Simulation summary

r2SCAN+rVV10 predicts that VFe4AlSi2 in R-3m (-0.75% (10-10) biaxial strain) has a calculated electronic band gap of 0.65 eV.
SCAN predicts that Hf2CN4 in P-3m1 (+1% uniaxial deformation along [0001]) has a calculated electronic band gap of 2.74 eV.
HSE predicts that ordered Sr1.5Ca0.5AuSb in P-4m2 has a calculated electronic band gap of 0.71 eV.
PBEsol+DMFT predicts that ordered Cd1.5Hg0.5MnTe3 in P3m1 (remark: not the ground state) has a calculated electronic band gap of 0.69 eV.
HSE gives ordered Ga0.5Al0.5Sb in P-4m2 a calculated electronic band gap of 1.05 eV.
r²SCAN gives Sc2Mn3Sn in C2/m a calculated electronic band gap of 0.00 eV.
rev-vdW-DF2 gives LiNbOsPb in F-43m a calculated electronic band gap of 0.37 eV.
DFT-LDA gives Pt5CdP in P4/mmm a calculated electronic band gap of 0.00 eV.
HSE gives SrPd3Au2 in P6/mmm a calculated electronic band gap of 0.00 eV.
HSE predicts that Ir2PdPtO8 in Immm has a calculated electronic band gap of 0.00 eV.
GGA-PBEsol gives NbRhGe in F-43m (+1.5% uniaxial deformation along [110]) a calculated electronic band gap of 0.61 eV.
LDA (VWN) gives ordered Mn3In0.5Ga0.5C in Fm-3m a calculated electronic band gap of 0.00 eV.
HSE gives WTe2 in R3m a calculated electronic band gap of 1.25 eV. In experiments on WTe2 (1T' monolayer, Pmn21), the band gap is 0.06 eV (monolayer, film, ARPES).
PBEsol+D3 gives ordered Hg0.25Zn0.75Se0.5Te0.5 in R3m (-1% uniaxial deformation along [1-100]) a calculated electronic band gap of 0.00 eV.
RS-DDH predicts that MgZn2Cl6 in C2/m has a calculated electronic band gap of 7.25 eV.
r2SCAN+D3(BJ)-ATM gives LaTaO4 in Cmc2_1 (-2.4% (010) biaxial strain) a calculated electronic band gap of 4.08 eV.
BLYP predicts that InZnGa6 in P4/mmm has a calculated electronic band gap of 0.00 eV.
r2SCAN+SOC predicts that Ti5TaN6 in P-3m1 has a calculated electronic band gap of 0.00 eV.
optPBE-vdW predicts that ZrHfNbN3 in P3m1 (-0.75% biaxial strain in the (0001) plane) has a calculated electronic band gap of 0.00 eV.
HSE gives In3Al3Sb2As4 in P3m1 (at 1 GPa) a calculated electronic band gap of 0.92 eV.
rev-vdW-DF2 predicts that RbLuS2 in P6_3/mmc has a calculated electronic band gap of 2.15 eV. Measurements on RbLuS2 (R-3m) find a band gap of 4.0 eV (doped, band edge in photoluminescence excitation).
HSE predicts that SrSeO4 in I41/a has a calculated electronic band gap of 5.86 eV.
GFN1-xTB (tight binding) predicts that GeSi8C in R3m (+1.5% (10-10) biaxial strain) has a calculated electronic band gap of 0.00 eV.
GGA-PBEsol gives BaPtF in R-3m a calculated electronic band gap of 0.34 eV.